| formula | symmetry | case | theory | computed VBM–CBM gap [eV] | lab value |
|---|---|---|---|---|---|
| InGa3PAs3 | P1 | - | HSE06 | 0.99 | - |
| FePt2Zn | P4/mmm | (110) surface, 9.8 Å film | PBEsol | 0.00 | - |
| CaMg2SbAs | P3m1 | - | r²SCAN | 1.36 | - |
| Mo2S3Se | Pmc2_1 | two-dimensional structure, 2-layer stack | r²SCAN+D3(BJ) | 1.06 | Mo2S3Se (alloy, P63/mmc): optical gap 1.79 eV (1 layer, photoluminescence) |
| (100)-oriented Ni7As2Te surface | I4/mmm | 3.8 Å thin film | HSE06 | 0.00 | - |
| V3PO7 | - | (11-20) slab, thickness: approx. 8 Å, indexing: ordered cell, substitution: Ti for outermost V | PBEsol+DMFT | 1.56 | - |
| (101)-oriented Ir3Ga2Al surface | P4/mmm | 8.6 Å thin film | HSE06 | 0.00 | - |
| Ba2MgO3 | C2/c | (001) surface, 6.2 Å film | WC | 2.78 | - |
| IrPt3 | P4/nmm | - | HSEsol | 0.00 | - |
| stannite Cu2ZnGeSe4 | - | - | AM05 | 0.00 | Cu2ZnGeSe4 (phase not stated): band gap 1.57 eV (300 K, direct, average or recommended value) |
| BaCaCdAsBi | Cmc2_1 | - | HSE06 | 0.81 | - |
| (100)-oriented VGeSb surface | P4/nmm | 7.2 Å thin film | HSE06 | 0.00 | - |
| Y5Ru4Ga | P4/mmm | (110) surface, 9.6 Å film | LDA | 0.00 | - |
| Al2Se5 | C2/m | sheet, 2 layers | r²SCAN+D3(BJ) | 1.69 | - |
| (11-20)-oriented YZnAsO surface | R-3m | 9.8 Å thin film | r²SCAN+D3(BJ)-ATM | 1.32 | bulk YZnAsO (P4/nmm): band gap 1.9 eV (optical) |
| NaHgSe | C2/m | - | GW (G₀W₀@r²SCAN) | 2.66 | - |